Relaxed structures from a DFT study of Mo on Ti's site in BaTiO3 (R3m)

They can include metastable forms and reference structures, such as a clean host or a free molecule. Learned potentials proposed many of the starting structures, and made any amorphous part.

A periodic cell (Ba26MoO78Ti25, charge +1, atomic moments summing to 0.9 μB), relaxed in r2SCAN with forces of up to 0.13 eV/Å left:
130
Lattice="-2.8399 11.4772 -4.6628 -8.5196 -1.6396 -9.3255 -5.6797 6.5584 9.3255" pbc="T T T"
O -9.916 4.12 -11.558
O -10.028 9.066 -11.487
Mo -11.387 9.858 -10.464
Ba -8.516 -1.632 -9.321
Ba -8.505 8.188 -9.298
O -12.709 10.615 -9.292
O -8.53 3.258 -9.231
O -9.974 5.762 -9.222
O -11.379 8.175 -9.236
O -9.928 10.686 -9.242
O -7.135 10.674 -9.231
O -14.181 13.068 -9.225
Ti -8.525 1.635 -8.241
Ti -11.364 6.527 -8.22
Ti -8.479 11.501 -8.221
Ba -8.516 4.919 -6.991
Ba -11.348 9.835 -6.959
Ba -5.685 9.844 -6.992
O -8.542 0 -6.922
O -9.973 2.478 -6.896
O -7.077 2.482 -6.9
O -11.365 4.903 -6.908
O -5.677 4.901 -6.896
O -12.801 7.392 -6.894
O -9.913 7.395 -6.894
O -7.113 7.392 -6.895
O -8.52 9.81 -6.898
O -12.745 12.296 -6.909
O -9.958 12.31 -6.901
Ti -11.36 3.281 -5.911
Ti -5.682 3.275 -5.913
Ti -8.509 8.201 -5.913
Ti -11.338 13.111 -5.926
Ba -8.518 1.666 -4.652
Ba -11.352 6.559 -4.655
Ba -5.682 6.557 -4.655
Ba -8.513 11.478 -4.66
O -5.676 1.625 -4.573
O -9.918 4.115 -4.567
O -7.124 4.113 -4.567
O -4.23 4.121 -4.569
O -8.517 6.534 -4.561
O -12.751 9.033 -4.564
O -9.96 9.033 -4.561
O -7.066 9.034 -4.563
O -4.265 9.028 -4.577
O -11.358 11.448 -4.563
Ba -14.197 11.472 -4.645
O -5.688 11.451 -4.584
O -12.802 13.946 -4.572
O -9.923 13.947 -4.57
O -15.595 13.953 -4.549
Ti -8.509 4.929 -3.583
Ti -2.837 4.917 -3.586
Ti -11.354 9.836 -3.581
Ti -5.683 9.852 -3.568
Ti -14.152 14.731 -3.594
O -4.254 0.83 -2.26
Ba -11.358 3.3 -2.326
Ba -5.67 3.287 -2.333
Ba -14.198 8.201 -2.328
Ba -8.517 8.195 -2.33
Ba -2.84 8.183 -2.321
O -4.265 10.673 -2.265
Ba -11.352 13.111 -2.326
Ba -5.702 13.127 -2.327
O -8.521 3.247 -2.233
O -2.843 3.249 -2.244
O -7.079 5.748 -2.235
O -12.761 5.751 -2.23
O -9.969 5.752 -2.225
O -4.282 5.756 -2.236
O -11.363 8.172 -2.228
O -5.679 8.168 -2.238
O -12.808 10.68 -2.23
O -9.913 10.671 -2.228
O -7.12 10.669 -2.236
O -14.206 13.109 -2.227
O -8.521 13.088 -2.225
O -12.777 15.583 -2.231
Ti -5.675 6.563 -1.251
Ti -8.527 11.47 -1.253
Ti -2.821 1.643 -1.243
Ti -11.359 6.561 -1.249
Ti -14.201 11.473 -1.249
Ba -8.516 4.926 -0.003
Ba -2.84 4.913 -0.005
Ba -11.367 9.836 0.007
Ba -5.699 9.824 0.011
Ba -8.539 14.767 -0.002
O -4.291 2.47 0.096
O -1.417 2.474 0.075
O -11.371 4.889 0.123
O -5.685 4.885 0.099
O -12.815 7.394 0.103
O -9.923 7.394 0.1
O -7.129 7.394 0.098
O -4.245 7.385 0.097
O -8.519 9.816 0.098
O -12.755 12.312 0.098
O -9.953 12.309 0.101
O -7.04 12.31 0.107
O -11.361 14.727 0.102
Ti -5.684 3.278 1.073
Ti -8.527 8.2 1.08
Ti -11.363 13.101 1.08
Ti -5.783 13.18 1.183
Ba -11.352 6.57 2.335
Ba -5.686 6.555 2.332
Ba -8.533 11.471 2.344
O -7.137 4.111 2.429
O -4.238 4.117 2.435
O -8.526 6.526 2.43
O -9.963 9.031 2.427
O -7.073 9.036 2.428
O -5.66 11.452 2.418
O -7.082 13.934 2.403
O -9.891 13.957 2.437
O -8.509 16.353 2.44
Ti -8.522 4.915 3.409
Ti -5.675 9.841 3.41
Ti -8.568 14.787 3.462
Ba -8.512 8.203 4.662
O -4.279 5.745 4.763
O -7.076 5.752 4.762
O -5.675 8.169 4.758
O -7.116 10.675 4.756
O -8.508 13.096 4.754
Ti -5.672 6.567 5.737
O -7.125 7.385 7.091

A periodic cell (Ba12MoO36Ti11, charge +2), relaxed in HSE06 with forces of up to 0.11 eV/Å left:
60
Lattice="-5.6797 6.5584 -4.6628 2.8399 8.198 4.6628 5.6797 6.5584 -4.6628" pbc="T T T"
O -2.845 9.817 -6.877
O 2.849 9.783 -6.865
O 1.446 17.241 -6.884
O 1.346 12.349 -6.814
O -1.341 12.351 -6.816
O 0.003 14.67 -6.813
Mo -0.001 13.104 -5.801
Ba -2.848 11.463 -4.651
Ba 2.849 11.466 -4.655
O 4.299 9.029 -4.552
O 1.379 9.053 -4.57
O 0.003 11.552 -4.602
O -1.383 13.921 -4.588
O 1.393 13.926 -4.589
O 4.209 13.971 -4.563
O -2.84 6.522 -4.527
O 2.843 6.525 -4.547
O -1.364 9.072 -4.544
O 2.831 16.335 -4.543
Ti 5.676 9.883 -3.636
Ti 2.904 14.786 -3.575
Ti 0.003 9.726 -3.538
Ba -2.833 8.216 -2.34
O 0.002 8.212 -2.267
Ba 2.833 8.204 -2.341
Ba 0 13.122 -2.315
Ba 5.684 13.117 -2.341
Ba 2.836 18.009 -2.337
O -1.381 5.769 -2.218
O 1.378 5.78 -2.224
O -1.453 10.692 -2.225
O 1.461 10.677 -2.238
O 4.235 10.667 -2.237
O -2.836 13.08 -2.22
O 2.841 13.07 -2.238
O -1.381 15.598 -2.218
O 1.378 15.603 -2.217
O 4.283 15.58 -2.248
Ti -0.001 6.52 -1.29
Ti -2.843 11.487 -1.291
Ti 2.844 11.473 -1.314
Ti -0.008 16.391 -1.289
Ti 5.688 16.399 -1.273
Ba -0.002 9.854 -0.022
Ba 5.684 9.852 0.005
Ba 2.839 14.741 -0.033
O 1.37 2.491 0.137
O -0.002 4.909 0.079
O 1.475 7.406 0.107
O 2.855 9.775 0.111
O -1.383 12.323 0.143
O 1.393 12.31 0.102
O 4.292 12.312 0.095
O 7.066 12.33 0.131
Ti 0.038 13.097 1.02
Ti 5.644 13.086 1.019
Ti 2.774 8.233 1.089
Ba 2.848 11.465 2.313
O 1.407 9.023 2.41
Ba 2.845 8.195 4.642

A periodic cell (Ba12MoO36Ti11, charge +1, net moment 1 μB), relaxed in HSE06 with forces of up to 0.18 eV/Å left:
60
Lattice="-5.6797 6.5584 -4.6628 2.8399 8.198 4.6628 5.6797 6.5584 -4.6628" pbc="T T T"
Ba 0.004 13.114 -9.31
O -2.84 9.785 -6.877
O 2.844 9.794 -6.872
O -1.427 12.319 -6.907
O -0.023 14.761 -6.917
O 1.469 17.252 -6.884
O 1.327 12.358 -6.787
Mo -0.044 13.137 -5.815
Ba 2.854 11.469 -4.652
O 2.838 6.53 -4.577
O 1.402 9.029 -4.578
O 4.287 9.039 -4.579
O -0.012 11.436 -4.565
O -1.326 13.888 -4.631
O 1.451 13.975 -4.563
O -2.84 6.514 -4.52
O -1.376 9.03 -4.54
O 4.224 13.973 -4.548
O 2.844 16.368 -4.54
Ti -0.008 9.79 -3.598
Ti 5.664 9.812 -3.617
Ti 2.856 14.775 -3.612
Ba 0.022 3.286 -2.332
Ba -2.838 8.216 -2.341
Ba 2.822 8.203 -2.338
Ba 0.006 13.108 -2.322
Ba 5.675 13.104 -2.346
Ba 2.818 18.034 -2.342
O -1.4 5.759 -2.215
O 1.366 5.773 -2.217
O -0.001 8.183 -2.237
O -1.443 10.681 -2.224
O 1.472 10.676 -2.217
O 4.228 10.682 -2.229
O -2.811 13.088 -2.228
O 2.846 13.077 -2.224
O -1.371 15.57 -2.225
O 1.392 15.592 -2.214
O 4.308 15.602 -2.228
Ti -0.016 6.532 -1.281
Ti -2.837 11.481 -1.291
Ti 2.855 11.484 -1.29
Ti 0.003 16.384 -1.289
Ti 5.647 16.416 -1.263
Ba 2.814 4.899 -0.004
Ba -0.017 9.839 -0.028
Ba 5.683 9.873 -0.01
Ba 2.85 14.751 -0.014
O 1.376 2.483 0.111
O -0.007 4.9 0.096
O 1.503 7.401 0.121
O 2.873 9.764 0.126
O -1.377 12.324 0.146
O 1.395 12.306 0.113
O 4.299 12.322 0.114
O 7.072 12.333 0.105
Ti 0.042 13.095 1.039
Ti 5.695 13.133 1.038
Ti 2.73 8.262 1.158
O 1.437 9.016 2.398

A periodic cell (Ba12MoO36Ti11, net moment 2 μB), relaxed in HSE06 with forces of up to 0.23 eV/Å left:
60
Lattice="-5.6797 6.5584 -4.6628 2.8399 8.198 4.6628 5.6797 6.5584 -4.6628" pbc="T T T"
Ba -0.001 13.114 -9.31
Ba -0.002 9.849 -6.992
O -2.83 9.794 -6.883
O 2.835 9.773 -6.875
O -1.414 12.323 -6.897
O 1.426 12.318 -6.892
O 1.47 17.257 -6.888
Mo 0.003 13.104 -5.799
O -2.834 6.524 -4.559
O 2.836 6.519 -4.564
O 1.401 9.008 -4.561
O 4.276 9.038 -4.597
Ba 2.861 11.468 -4.649
O -1.421 13.963 -4.572
O 1.427 13.965 -4.57
O -1.38 9.023 -4.538
O 0.008 11.402 -4.55
O 4.204 13.973 -4.546
O 2.841 16.369 -4.544
O 1.395 18.88 -4.548
Ti 0.001 9.791 -3.589
Ti 5.681 9.755 -3.578
Ti 2.87 14.789 -3.583
Ba 0.006 3.283 -2.325
Ba -2.84 8.197 -2.334
Ba 2.844 8.197 -2.336
O 5.679 8.282 -2.33
Ba 0.003 13.114 -2.32
Ba 5.677 13.099 -2.343
O -1.388 5.755 -2.218
O 1.386 5.763 -2.223
O 0.003 8.167 -2.214
O -1.447 10.677 -2.219
O 1.457 10.671 -2.211
O 4.211 10.698 -2.225
O -2.824 13.088 -2.214
O 2.828 13.087 -2.212
O -1.381 15.593 -2.221
O 1.39 15.6 -2.227
O 4.276 15.581 -2.245
Ti -0.001 6.504 -1.266
Ti -2.836 11.484 -1.284
Ti 2.836 11.482 -1.279
Ti -0.002 16.394 -1.289
Ti 5.68 16.405 -1.269
Ba 2.82 4.909 0
Ba -0.001 9.85 -0.018
Ba 5.678 9.854 -0.021
Ba 2.842 14.748 -0.006
O 1.395 2.499 0.083
O -0.004 4.923 0.097
O 1.479 7.41 0.12
O 2.841 9.805 0.124
O -1.388 12.322 0.124
O 1.38 12.319 0.125
O 4.299 12.317 0.121
Ti 2.81 8.223 1.081
Ti -0.013 13.136 1.054
Ti 5.693 13.124 1.051
O 1.401 9.02 2.419

A periodic cell (Ba12MoO36Ti11, charge -1, net moment 3 μB), relaxed in HSE06:
60
Lattice="-5.6797 6.5584 -4.6628 2.8399 8.198 4.6628 5.6797 6.5584 -4.6628" pbc="T T T"
Ba 0.001 13.12 -9.307
Ba 0 9.852 -6.994
O 1.49 12.254 -6.988
O -2.84 9.779 -6.886
O 2.845 9.778 -6.881
O 1.467 17.249 -6.898
Mo 0.002 13.114 -5.786
Ba 2.86 11.469 -4.654
O -2.828 6.526 -4.575
O 2.833 6.525 -4.573
O 4.281 9.05 -4.578
O -1.386 9.024 -4.541
O 1.396 9.022 -4.545
O 0.006 11.403 -4.548
O 1.477 13.979 -4.549
O 4.224 13.979 -4.541
O 2.843 16.377 -4.546
Ti 0.004 9.794 -3.571
Ti 5.678 9.762 -3.559
Ti 2.859 14.78 -3.588
O 4.195 5.695 -2.326
Ba -2.837 8.192 -2.336
Ba 2.839 8.204 -2.329
O 5.678 8.283 -2.329
Ba 0.01 13.107 -2.307
Ba 5.671 13.105 -2.334
O -1.376 5.767 -2.218
O 1.378 5.769 -2.22
O 0.001 8.179 -2.216
O -1.452 10.673 -2.228
O 1.457 10.678 -2.215
O 4.214 10.7 -2.225
O -2.831 13.086 -2.214
O 2.834 13.096 -2.221
O -1.387 15.586 -2.211
O 1.393 15.603 -2.223
O 4.284 15.6 -2.221
Ti -2.838 11.482 -1.275
Ti -0.001 16.39 -1.276
Ti 5.682 16.397 -1.271
Ti 0.001 6.507 -1.244
Ti 2.84 11.515 -1.235
Ba 2.823 4.907 -0.009
Ba 0.013 9.851 -0.011
Ba 5.668 9.871 -0.015
Ba 2.844 14.733 0.009
O 1.395 2.498 0.087
O -0.002 4.936 0.087
O 1.456 7.407 0.126
O 4.206 7.411 0.116
O 2.84 9.795 0.126
O -1.387 12.303 0.082
O 1.403 12.306 0.103
O 4.278 12.302 0.104
O 7.072 12.303 0.076
Ti 2.821 8.207 1.078
Ti -0.065 13.152 1.089
Ti 5.748 13.153 1.084
Ba 2.843 11.489 2.315
O 1.394 9.027 2.451

A periodic cell (Ba12MoO36Ti11, charge -2), relaxed in HSE06 with forces of up to 0.13 eV/Å left:
60
Lattice="-5.6797 6.5584 -4.6628 2.8399 8.198 4.6628 5.6797 6.5584 -4.6628" pbc="T T T"
Ba 0.004 9.82 -6.976
O 1.456 12.255 -6.97
O -2.847 9.766 -6.909
O 2.831 9.785 -6.894
O 1.464 17.233 -6.91
Mo 0.005 13.097 -5.788
Ba 5.676 6.556 -4.659
O -2.836 6.497 -4.569
Ba 0.003 6.538 -4.643
O 2.816 6.51 -4.59
O -1.43 8.995 -4.58
O 1.383 9.017 -4.55
O 4.257 9.021 -4.595
O -0.006 11.393 -4.555
Ba 2.87 11.451 -4.637
O -1.44 13.927 -4.578
O 1.477 13.973 -4.56
O 2.843 16.396 -4.572
O 4.225 13.969 -4.546
Ti 2.826 14.746 -3.584
Ti 5.675 9.739 -3.515
Ti 0.022 9.833 -3.546
O 4.187 5.677 -2.349
Ba -2.824 8.183 -2.34
Ba 2.836 8.205 -2.326
O 5.678 8.265 -2.339
Ba 0.015 13.086 -2.289
Ba 5.681 13.099 -2.335
O -1.389 5.747 -2.222
O 1.381 5.742 -2.24
O -0.007 8.14 -2.214
O 1.439 10.649 -2.23
O -1.452 10.652 -2.238
O 4.221 10.676 -2.245
O -2.819 13.077 -2.223
O 2.832 13.084 -2.237
O -1.389 15.559 -2.224
O 1.392 15.58 -2.233
O 4.29 15.602 -2.214
Ti 5.696 16.384 -1.251
Ti 0.006 6.492 -1.225
Ti -2.845 11.451 -1.234
Ti 2.862 11.523 -1.196
Ti 0.024 16.403 -1.236
Ba 2.818 4.886 0.006
Ba 0.024 9.825 -0.004
Ba 5.672 9.854 -0.003
O 1.389 2.47 0.073
O -0.005 4.934 0.064
O 1.466 7.374 0.115
O 2.856 9.76 0.116
O -1.396 12.295 0.081
O 1.409 12.274 0.085
O 4.231 12.251 0.055
O 7.069 12.286 0.061
Ti 2.864 8.173 1.093
Ti -0.069 13.134 1.124
Ti 5.774 13.157 1.132
Ba 2.837 11.471 2.327
O 1.386 9.021 2.44

A periodic cell (Ba12MoO36Ti11, charge -4), relaxed in HSE06 with forces of up to 0.24 eV/Å left:
60
Lattice="-5.6797 6.5584 -4.6628 2.8399 8.198 4.6628 5.6797 6.5584 -4.6628" pbc="T T T"
Ba 0.006 9.83 -6.963
O 1.485 12.257 -7.01
O -2.838 9.803 -6.942
O 2.845 9.818 -6.94
O 1.442 17.231 -6.94
Ti -2.838 8.213 -5.82
Mo 0.002 13.118 -5.777
O -2.829 6.544 -4.627
Ba 0.01 6.549 -4.629
O 2.836 6.537 -4.604
Ba 5.675 6.572 -4.647
O -4.246 9.03 -4.617
O -1.422 9.013 -4.602
O 1.43 9.014 -4.591
O 4.255 9.037 -4.605
O 0.004 11.412 -4.572
Ba 2.863 11.468 -4.626
O 1.466 13.98 -4.564
O 4.256 13.953 -4.593
O 2.838 16.407 -4.603
O 1.411 18.847 -4.616
Ti -2.916 4.95 -3.465
Ti 2.918 4.951 -3.47
Ti 0.003 9.874 -3.504
Ti 2.789 14.745 -3.517
Ti 5.683 9.785 -3.447
Ba -0.004 3.288 -2.314
O 4.206 5.697 -2.34
O -1.396 5.755 -2.257
O 1.401 5.751 -2.25
Ba -2.824 8.192 -2.304
Ba 2.828 8.21 -2.309
O 5.679 8.262 -2.338
O -1.442 10.655 -2.261
O 1.438 10.662 -2.254
O 4.233 10.684 -2.264
Ba 0.009 13.112 -2.287
O 2.837 13.112 -2.264
Ba 5.672 13.126 -2.314
O -1.413 15.582 -2.254
O 1.417 15.598 -2.265
O 0.003 8.162 -2.249
O -2.839 13.102 -2.249
O 4.287 15.615 -2.238
Ti 0.003 6.541 -1.162
Ti -2.837 11.473 -1.17
Ti 5.678 16.402 -1.18
Ti 2.841 11.502 -1.143
O -0.002 4.938 0.042
Ba 2.823 4.919 0.025
Ba 0.011 9.826 0.033
Ba 5.669 9.857 0.024
O -1.406 12.296 0.041
O 1.44 12.29 0.035
O 4.246 12.282 0.048
O 1.423 7.385 0.077
O 4.209 7.412 0.114
O 2.836 9.827 0.071
Ti 2.898 8.182 1.144
O 1.387 9.039 2.443

A periodic cell (Ba12MoO36Ti11, charge -4), relaxed in HSE06 with forces of up to 0.17 eV/Å left:
60
Lattice="-5.6797 6.5584 -4.6628 2.8399 8.198 4.6628 5.6797 6.5584 -4.6628" pbc="T T T"
Ba 0.008 13.127 -9.308
O -2.85 9.829 -6.97
Ba -0.004 9.833 -6.962
O 1.481 12.27 -6.989
O 2.844 9.748 -6.917
O 1.47 17.257 -6.888
Ti 2.851 8.272 -5.783
Mo 0.002 13.115 -5.779
Ti -2.839 8.218 -5.731
O -2.838 6.617 -4.7
O 1.474 8.947 -4.658
O -4.208 9.005 -4.691
O -1.458 8.98 -4.673
O 4.213 8.975 -4.673
O 2.824 6.496 -4.591
Ba 0.017 6.553 -4.644
O 0.013 11.411 -4.564
Ba 2.849 11.496 -4.622
O 1.487 13.956 -4.56
O 4.252 13.951 -4.587
Ba -0.001 16.412 -4.613
O 2.843 16.38 -4.595
Ti -2.847 4.914 -3.48
Ti 0.01 9.831 -3.461
Ti 2.843 14.812 -3.48
Ti 5.685 9.845 -3.447
Ba 0.026 3.274 -2.307
O 4.197 5.7 -2.327
Ba -2.847 8.198 -2.288
O 0.004 8.202 -2.254
Ba 2.846 8.194 -2.297
O 5.683 8.258 -2.333
O -2.852 13.107 -2.27
Ba 0.002 13.146 -2.287
Ba 5.689 13.14 -2.305
O 4.241 15.541 -2.301
O 1.447 15.571 -2.32
O -1.354 5.789 -2.219
O 1.385 5.771 -2.228
O -1.47 10.678 -2.234
O 1.474 10.69 -2.206
O 4.209 10.706 -2.216
O 2.837 13.098 -2.242
Ti 0.003 6.532 -1.172
Ti -2.785 11.486 -1.195
Ti 2.837 11.492 -1.183
Ba 2.831 4.926 0.025
O -1.484 12.272 0.002
O -0.002 4.942 0.061
O 1.428 7.399 0.072
O 4.193 7.409 0.096
Ba 0.008 9.827 0.054
O 2.822 9.832 0.083
O 1.418 12.31 0.067
O 4.25 12.307 0.092
O 7.056 12.304 0.077
Ti 5.734 13.103 1.146
Ti 2.847 8.23 1.189
O 4.229 9.006 2.346
O 1.42 8.981 2.379

A periodic cell (Ba12MoO36Ti11, charge -2, net moment 2 μB), relaxed in HSE06 with forces of up to 0.19 eV/Å left:
60
Lattice="-5.6797 6.5584 -4.6628 2.8399 8.198 4.6628 5.6797 6.5584 -4.6628" pbc="T T T"
Ba -0.001 9.838 -6.977
O 1.493 12.253 -6.992
O -2.845 9.789 -6.902
O 2.841 9.784 -6.901
O 1.45 17.243 -6.918
Mo 0.004 13.115 -5.785
Ba 5.681 6.57 -4.652
O -2.833 6.529 -4.588
Ba 0 6.543 -4.649
O 2.828 6.522 -4.585
O -1.402 9.025 -4.555
O 1.396 9.02 -4.556
O 4.272 9.047 -4.585
O 0.001 11.408 -4.561
Ba 2.868 11.468 -4.634
O 1.467 13.974 -4.559
O 2.839 16.389 -4.564
O 4.232 13.979 -4.55
Ti 2.864 14.761 -3.561
Ti 0.03 9.814 -3.541
Ti 5.682 9.775 -3.524
Ba 0.002 3.289 -2.333
O 4.188 5.696 -2.33
Ba -2.826 8.195 -2.326
Ba 2.842 8.216 -2.321
O 5.679 8.274 -2.334
Ba 0.018 13.106 -2.299
Ba 5.678 13.097 -2.328
O -1.381 5.764 -2.232
O 1.379 5.767 -2.233
O -0.003 8.176 -2.233
O -1.454 10.673 -2.237
O 1.429 10.663 -2.244
O 4.221 10.692 -2.238
O -2.842 13.101 -2.235
O 2.834 13.103 -2.238
O -1.395 15.593 -2.222
O 1.393 15.607 -2.224
O 4.281 15.604 -2.234
Ti 0.013 6.514 -1.221
Ti -2.826 11.47 -1.23
Ti 2.85 11.511 -1.185
Ti 0.009 16.396 -1.239
Ti 5.691 16.398 -1.249
Ba 2.825 4.901 0.009
Ba 0.018 9.85 -0.01
Ba 5.676 9.861 0.001
O 1.398 2.494 0.082
O -0.004 4.942 0.066
O 1.444 7.405 0.106
O 4.213 7.407 0.111
O 2.836 9.804 0.104
O -1.394 12.309 0.07
O 1.415 12.297 0.078
O 4.256 12.295 0.077
O 7.067 12.305 0.075
Ti 2.839 8.188 1.107
Ti -0.062 13.153 1.128
Ti 5.754 13.155 1.114
O 1.391 9.03 2.437

A periodic cell (Ba12MoO36Ti11, charge +2), relaxed in DD-RSH-CAM with forces of up to 0.11 eV/Å left:
60
Lattice="-5.6797 6.5584 -4.6628 2.8399 8.198 4.6628 5.6797 6.5584 -4.6628" pbc="T T T"
O -2.849 9.815 -6.879
O 2.851 9.777 -6.867
O 1.449 17.248 -6.884
O -1.332 12.356 -6.792
O 1.337 12.354 -6.789
O 0.002 14.652 -6.781
Mo -0.001 13.097 -5.797
Ba 2.851 11.462 -4.66
O 1.369 9.057 -4.565
Ba -2.85 11.462 -4.65
O 0.004 11.552 -4.59
O -1.39 13.922 -4.574
O 1.4 13.927 -4.574
O 4.206 13.973 -4.565
O -2.839 6.516 -4.524
O 2.842 6.516 -4.546
O 4.308 9.034 -4.548
O -1.361 9.077 -4.54
O 2.832 16.331 -4.541
Ti 5.676 9.893 -3.641
Ti 2.9 14.781 -3.588
Ti 0.003 9.728 -3.542
Ba 2.835 8.206 -2.35
Ba 5.686 13.121 -2.352
Ba -2.835 8.22 -2.345
O 0.002 8.206 -2.269
Ba -0.003 13.123 -2.318
Ba 2.835 18.003 -2.344
O -1.376 5.77 -2.222
O 1.373 5.78 -2.228
O -1.462 10.694 -2.217
O 1.466 10.676 -2.239
O 4.235 10.671 -2.245
O -2.839 13.077 -2.215
O 2.843 13.064 -2.239
O -1.379 15.603 -2.213
O 1.373 15.608 -2.213
O 4.29 15.584 -2.247
Ti 0 6.522 -1.298
Ti -2.845 11.49 -1.292
Ti 2.847 11.473 -1.323
Ti -0.008 16.395 -1.295
Ti 5.689 16.399 -1.281
Ba -0.003 9.851 -0.027
Ba 5.685 9.852 0.004
Ba 2.838 14.747 -0.041
O 1.366 2.495 0.141
O -0.002 4.905 0.074
O 1.481 7.409 0.105
O 2.854 9.768 0.111
O -1.374 12.328 0.148
O 1.394 12.312 0.096
O 4.291 12.313 0.087
O 7.057 12.332 0.135
Ti 0.049 13.096 1.013
Ti 5.635 13.084 1.01
Ti 2.78 8.23 1.078
Ba 2.848 11.461 2.308
O 1.402 9.026 2.413
Ba 2.845 8.196 4.641

A periodic cell (Ba12MoO36Ti11, charge +1, net moment 1 μB), relaxed in DD-RSH-CAM with forces of up to 0.14 eV/Å left:
60
Lattice="-5.6797 6.5584 -4.6628 2.8399 8.198 4.6628 5.6797 6.5584 -4.6628" pbc="T T T"
O -2.837 9.777 -6.875
O 2.851 9.789 -6.872
O -1.43 12.325 -6.906
O -0.031 14.754 -6.912
O 1.476 17.257 -6.879
O 1.312 12.363 -6.767
Mo -0.053 13.142 -5.821
Ba -5.669 6.555 -4.654
O 2.841 6.526 -4.576
O 1.391 9.029 -4.575
O 4.292 9.041 -4.576
O -0.021 11.421 -4.557
Ba 2.847 11.471 -4.65
O -1.324 13.882 -4.623
O 1.456 13.985 -4.557
O 4.221 13.976 -4.552
O -2.835 6.504 -4.517
O -1.373 9.03 -4.54
O 2.849 16.362 -4.54
Ti -0.013 9.798 -3.604
Ti 5.66 9.816 -3.622
Ti 2.852 14.774 -3.618
Ba 5.673 13.103 -2.353
Ba -2.845 8.215 -2.349
Ba 2.815 8.208 -2.336
Ba 0.009 13.108 -2.327
Ba 2.823 18.034 -2.349
O -1.4 5.756 -2.216
O 1.357 5.776 -2.215
O -0.007 8.17 -2.234
O -1.455 10.682 -2.218
O 1.477 10.678 -2.215
O 4.228 10.683 -2.228
O -2.812 13.084 -2.224
O 2.849 13.072 -2.224
O -1.367 15.572 -2.221
O 1.393 15.598 -2.211
O 4.321 15.608 -2.228
Ti -0.021 6.533 -1.288
Ti -2.839 11.485 -1.291
Ti 2.855 11.485 -1.3
Ti 0.006 16.383 -1.293
Ti 5.65 16.419 -1.263
Ba 2.807 4.903 -0.01
Ba -0.012 9.842 -0.038
Ba 5.681 9.871 -0.013
Ba 2.854 14.75 -0.022
O 1.369 2.486 0.115
O -0.012 4.888 0.099
O 1.504 7.407 0.13
O 2.874 9.758 0.133
O 1.404 12.306 0.107
O 4.306 12.324 0.112
O 7.066 12.337 0.11
O -1.363 12.327 0.151
Ti 0.061 13.089 1.031
Ti 5.693 13.137 1.032
Ti 2.727 8.264 1.161
Ba 2.871 11.484 2.326
O 1.433 9.02 2.401

A periodic cell (Ba12MoO36Ti11, net moment 2 μB), relaxed in DD-RSH-CAM with forces of up to 0.14 eV/Å left:
60
Lattice="-5.6797 6.5584 -4.6628 2.8399 8.198 4.6628 5.6797 6.5584 -4.6628" pbc="T T T"
Ba -0.002 13.114 -9.313
Ba -0.002 9.842 -6.998
O -2.833 9.789 -6.88
O 2.835 9.767 -6.871
O -1.415 12.322 -6.893
O 1.424 12.319 -6.891
O 1.475 17.263 -6.886
Mo 0.002 13.106 -5.81
Ba 2.865 11.465 -4.662
O -2.835 6.518 -4.555
O 2.837 6.513 -4.56
O 1.395 9.012 -4.557
O 4.282 9.04 -4.594
O -1.43 13.968 -4.562
O 1.435 13.969 -4.56
O -1.375 9.025 -4.536
O 0.009 11.392 -4.542
O 4.196 13.975 -4.542
O 2.84 16.362 -4.54
Ti 0.002 9.787 -3.59
Ti 5.679 9.765 -3.592
Ti 2.872 14.792 -3.581
Ba 5.679 13.105 -2.355
Ba -2.84 8.203 -2.34
Ba 2.842 8.197 -2.342
O 5.678 8.291 -2.333
Ba 0.003 13.112 -2.321
O -1.382 5.762 -2.216
O 1.38 5.765 -2.218
O 0.002 8.161 -2.212
O -1.451 10.681 -2.213
O 1.462 10.675 -2.212
O 4.205 10.703 -2.225
O -2.822 13.083 -2.212
O 2.826 13.076 -2.215
O -1.375 15.595 -2.219
O 1.382 15.599 -2.224
O 4.28 15.583 -2.236
Ti -0.001 6.511 -1.266
Ti -2.835 11.484 -1.284
Ti 2.836 11.48 -1.28
Ti -0.002 16.395 -1.287
Ti 5.682 16.401 -1.271
Ba 2.819 4.904 -0.001
Ba 0.003 9.842 -0.015
Ba 5.68 9.86 -0.027
Ba 2.842 14.746 -0.01
O 1.388 2.5 0.082
O -0.004 4.921 0.09
O 1.487 7.41 0.123
O 2.845 9.796 0.125
O -1.382 12.325 0.127
O 1.377 12.32 0.125
O 4.303 12.32 0.118
O 7.069 12.328 0.116
Ti 5.687 13.121 1.046
Ti 2.808 8.224 1.082
Ti -0.006 13.134 1.05
Ba 2.841 11.48 2.325
O 1.399 9.022 2.428

A periodic cell (Ba12MoO36Ti11, charge -1, net moment 3 μB), relaxed in DD-RSH-CAM with forces of up to 0.11 eV/Å left:
60
Lattice="-5.6797 6.5584 -4.6628 2.8399 8.198 4.6628 5.6797 6.5584 -4.6628" pbc="T T T"
Ba 0 13.121 -9.308
Ba 0 9.852 -6.996
O 1.499 12.247 -6.993
O -2.841 9.771 -6.885
O 2.845 9.766 -6.883
O 1.473 17.254 -6.895
Mo 0.001 13.113 -5.793
Ba 2.86 11.466 -4.658
O -2.829 6.519 -4.575
O 2.832 6.516 -4.577
O 4.286 9.052 -4.58
O -1.38 9.024 -4.536
O 1.391 9.02 -4.544
O 0.005 11.393 -4.536
O 1.483 13.983 -4.54
O 4.22 13.983 -4.537
O 2.844 16.373 -4.544
Ti 0.005 9.792 -3.57
Ti 5.677 9.77 -3.567
Ti 2.858 14.782 -3.589
O 4.185 5.687 -2.332
Ba -2.84 8.19 -2.339
Ba 2.844 8.204 -2.334
O 5.678 8.297 -2.334
Ba 0.009 13.107 -2.311
Ba 5.673 13.1 -2.341
O -1.367 5.771 -2.214
O 1.369 5.773 -2.217
O 0.002 8.176 -2.214
O -1.458 10.676 -2.225
O 1.461 10.683 -2.208
O 4.209 10.706 -2.219
O -2.831 13.079 -2.212
O 2.834 13.093 -2.214
O -1.382 15.59 -2.208
O 1.388 15.604 -2.218
O 4.29 15.598 -2.224
Ti -2.837 11.484 -1.274
Ti 0 16.39 -1.276
Ti 5.682 16.394 -1.271
Ti 0.002 6.513 -1.243
Ti 2.839 11.516 -1.236
Ba 2.823 4.906 -0.017
Ba 0.012 9.852 -0.022
Ba 5.67 9.869 -0.02
Ba 2.844 14.736 0.007
O 1.388 2.502 0.087
O -0.002 4.932 0.088
O 1.461 7.412 0.13
O 4.2 7.415 0.126
O 2.839 9.792 0.131
O -1.379 12.308 0.083
O 1.398 12.312 0.105
O 4.282 12.305 0.105
O 7.064 12.305 0.078
Ti 2.823 8.208 1.08
Ti -0.06 13.152 1.086
Ti 5.743 13.152 1.08
Ba 2.843 11.491 2.313
O 1.388 9.028 2.446
